Calculated properties

formula, space group, case, theory, remark, result, experiment
BaIrMg2, "Cmcm, no. 63", 193Ir Mössbauer resonance, DFT (r2SCAN), -, quadrupolar splitting for Ir 2.22 mm/s; Vzz at the Ir nucleus 13.9 ×10²¹ V/m²; iridium electric field gradient (EFG) asymmetry parameter 0.46, -
La4RuIr2, C2/m, -, DFT (r2SCAN), -, absolute value of the nuclear quadrupole coupling constant of iridium 638 MHz; highest NQR transition frequency for Ir 340 MHz, -
As2CaCoIr, "I-4m2, no. 119", 193Ir Mössbauer resonance, DFT (r2SCAN), -, quadrupolar splitting for Ir 0.54 mm/s; Vzz at the Ir nucleus 3.47 ×10²¹ V/m²; iridium electric field gradient (EFG) asymmetry parameter 0.32, -
cubic pyrochlore Cd2O7Re2, -, -, BLYP, -, spin magnetic moment μS on the rhenium atom 0.00 μ_B, -
CsO3V, "Pbcm, no. 57", on the r2SCAN structure, G0W0 from PBE, -, calculated energy gap 5.4 eV, "optical gap 3.37 eV (powder, indirect transition, Tauc plot)"
La3Ni2O6, I4/mmm, -, r²SCAN+U, -, mean atomic volume 14 Å^3/atom, "volume 13.83 Å³/atom (298 K, diffraction)"
Cr3Fe, "Cmmm, no. 65", -, r²SCAN+SOC, -, orbital moment per Fe atom (M ∥ a) 0.051 μ_B; orbital contribution to the Fe magnetic moment with spins oriented along the c axis 0.056 μ_B, -
rhombohedral Ca2AsI(0001)/monoclinic CaGa4O7(20-1) heterostructure, -, -, r²SCAN+rVV10 with HSE06 band edges, this method missed its lab check, barrier height for holes going from the film to the substrate 1.13 eV; barrier height for electrons going from the substrate to the film -1.25 eV, -
CoNiIr2, I-4m2, -, r²SCAN+SOC, -, Co orbital moment for magnetization along [1 0 −0.85] 0.076 μ_B, -
CrFe14Ir, "Cmmm, no. 65", -, r²SCAN+SOC, -, Ir orbital moment for magnetization along the b axis 0.071 μ_B; orbital contribution to the Ir magnetic moment with spins oriented along the c axis 0.074 μ_B, -
CdCu2S2SiTe2, "Fmm2, no. 42", -, DFT (r2SCAN), -, "root mean square displacement (RMSD) of Si along the crystallographic a axis at 298 K 0.097 Å; u_rms(Si) along b at 298 K 0.093 Å; root mean square atomic displacement (Si, ∥ c, 298 K) 0.090 Å; root mean square displacement (RMSD) of Te along the crystallographic a axis at 298 K 0.110 Å; u_rms(Te) along b at 298 K 0.101 Å; root mean square atomic displacement (Te, ∥ c, 298 K) 0.101 Å", -
Bi2Ge3Te6, "R3m, no. 160", -, r²SCAN+SOC, "The undoped crystal's own electrons and holes change the coefficient by 10 μV/K or more up to 10²⁰ per cm³ at 300 K, up to 10²⁰ at 600 K and up to 10²⁰ at 900 K, and the second set's often at heavier doping and lower temperature too. Those values, of which some even have their sign reversed, hang on the overlap, and on giving electrons and holes the same relaxation time. r2SCAN can close a real gap. HSE06 gives these bands no gap", intrinsic σ/τ along c at 300 K 6.5 ×10¹⁸ per Ω m s; intrinsic σ/τ along c at 600 K 9.5 ×10¹⁸ per Ω m s; intrinsic σ/τ along c at 900 K 11 ×10¹⁸ per Ω m s, -